formula	symmetry	system	functional	remark	result	measured
Ga2PAs	C2	-	HSE06	-	calculated largest gap near E_F 1.750 eV; calculated occupied-unoccupied gap 1.750 eV	GaP0.5As0.5 (alloy, F-43m): band gap = 2.05 eV
TiMoS₂Te₂	P-6m2, No. 187	sulfur-site phosphorus, site fraction 1/8	rev-vdW-DF2	doubtful	density of states within about 0.4 eV of the Fermi energy 0.578 states/eV per atom	-
ordered BaI₁.₂₅Cl₀.₇₅	Pm, No. 6	-	r²SCAN	doubtful: the cell and its end members may not have kept one structure	excess enthalpy over a mechanical mixture of Pnma BaCl₂ and Pnma BaI₂ 3.759 meV atom⁻¹	-
Li2ZnOSe	P4/mmm	neutral Zn-on-Li antisite, 40-atom cell, from the pure elements	SevenNet-0 (machine-learned potential)	-	formation enthalpy 1.8 eV	-
CsGaS₂-mC16	C2/c, No. 15	neutral cesium vacancy, 32-atom supercell, referenced to the pure elements	r2SCAN+D3(BJ)	doubtful: it includes the strain energy of another functional's geometry	formation enthalpy 4.5 eV	-
3R-InSe	-	2D sheet, 2-layer-thick film	LDA	-	cleavage energy 0.2 J m⁻²	-
Bi₂Te₂S	R3m, No. 160	-	HSE06@PBE	-	calculated VBM–CBM gap 1.0 eV	Bi2Te2S (R-3m): band gap = 0.22 eV (polycrystal, from the Seebeck coefficient against temperature)
Hf₂Zr₂NbN₅ (hafnium zirconium niobium nitride)	R3m, No. 160	nitrogen-site oxygen (next to 3 Hf and 3 Nb), site fraction 1/20	MACE-MPA-0 (machine-learned potential)	-	substitutional energy -1.4 eV	-
ordered HgS₀.₅Te₀.₅(11-20) surface	R3m, No. 160	4.4 Å thick film	PBEsol	-	ionization potential (IP) 5.3 eV	-
ordered AlP₀.₇₅As₀.₂₅	R3m, No. 160	-	PBE	-	compression modulus 79 GPa	-
ordered ZrSTe₀.₆₂₅Se₀.₃₇₅	-	2D sheet	PBEsol	doubtful: the k-mesh, or the interpolation on it, may be too coarse	separation of the outermost nuclei along the surface normal 3.353 angstrom; lattice parameter a 12.86 angstrom; lattice constant b 14.76 angstrom	-
NaBiSn₂O₆ (sodium bismuth tin oxide)	R3, No. 146	tin-site antimony (site 2 of 2), site fraction 1/6	PBE	-	calculated largest gap near E_F 1.430 eV; calculated occupied-unoccupied gap 0.000 eV	-
zinc-blende GaSb(110) surface	F-43m, No. 216	8.8 Å thick film	PBEsol	-	ionization potential (IP) 4.5 eV	ionisation energy = 4.76 eV (single crystal, (110) face, photoelectric threshold)
AuI (gold iodide)	P4₂/ncm, No. 138	2D sheet, 1-layer slab	HSEsol	-	calculated E_g^dir 2.909 eV	-
MnP₂GeSe₆	C2, No. 5	2D sheet, 1-layer slab	rev-vdW-DF2	-	ΔH_f -0.1 eV/atom	-
HfNbSe₄ (hafnium niobium selenide)	P2/m, No. 10	2D sheet, 1-layer slab	MACE-MPA-0 (machine-learned potential)	doubtful: it includes the strain energy of another functional's geometry	ΔH_f -1.0 eV/atom	-
Si₃CGe₂	Cm, No. 8	neutral silicon vacancy (next to 2 C), 30 atoms per supercell	GFN1-xTB (tight binding)	-	density of states within about 0.4 eV of the Fermi energy 0.373 states/eV per atom	-
TaNbC2	P-6m2	-	PBEsol	-	ΔH_f -0.2 eV/atom	-
RuNiSi₄ (ruthenium nickel silicide)	P4/mmm, No. 123	-	PBE	-	lattice parameter a 3.887 angstrom; length of lattice vector c 5.666 angstrom; ρ_calc 5.279 g/cm^3; mean nearest-neighbour (NN) spacing 2.376 angstrom; minimum distance between any two atoms 2.361 angstrom	-
TiTaO₄ (titanium tantalum oxide)	Cmmm, No. 65	-	PBE	-	density of states within about 0.4 eV of the Fermi energy 0.482 states/eV per atom; spin polarization P close to the Fermi level 49.19 %; maximum site-projected spin moment 0.507 Bohr magnetons	-
intermetallic AuSn₄	C2/c, No. 15	tin-site antimony, site fraction 1/24	PBEsol	-	substitutional energy 0.2 eV	-
L11 PtCu	R-3m, No. 166	neutral platinum antisite on the copper site, Pt-rich limit, 32-atom supercell	SevenNet-0 (machine-learned potential)	-	formation enthalpy 0.0 eV	-
InGaS3	C2/m	-	r²SCAN	-	cell volume per atom 22 Å³/atom	-
Rb₂IrF₆ (rubidium iridium fluoride)	P-3m1, No. 164	neutral native iridium interstitial, 27-atom supercell, referenced to the pure elements	r²SCAN	doubtful: it includes the strain energy of another functional's geometry	formation enthalpy 2.8 eV	-
TaGe2Sb	R3m	(11-20) surface, 7.3 Å film	PBEsol	-	density of states within about 0.2 eV of the Fermi energy 0.451 states/eV per atom	-
intermetallic Nb₁₂Al₂GaSn	Fm-3, No. 202	-	LAK	-	density of states within about 0.4 eV of the Fermi energy 1.139 states/eV per atom	-
intermetallic TiTa(100) surface	Cmmm, No. 65	4.9 Å thick film	PBEsol	-	E_vac − E_F 3.7 eV	-
In2O3	C2/m	(100) surface, 12.9 Å film	r2SCAN+D3(BJ)	-	electron affinity (EA) 5.4 eV	In2O3 (Ia-3): electron affinity = 4.45 eV
Mo₃InSe₃ (molybdenum indium selenide)	P6₃/m, No. 176	(10-10)-oriented surface, 15.2 Å thick film	PBE	doubtful	E_vac − E_F 3.9 eV	-
Zr₂CN	P-3m1, No. 164	-	PBE	-	lattice parameter a 3.294 angstrom; length of lattice vector c 16.09 angstrom	-
GeC₇	P-43m, No. 215	germanium-site calcium, site fraction 1/8	MACE-MPA-0 (machine-learned potential)	-	substitutional energy 4.0 eV	-
Ba₂ZrPbO₆ (barium zirconium lead oxide)	Fm-3m, No. 225	neutral lead antisite on the barium site, 40 atoms per supercell	HSE06@PBE	-	calculated largest gap near E_F 4.045 eV; calculated occupied-unoccupied gap 4.045 eV	-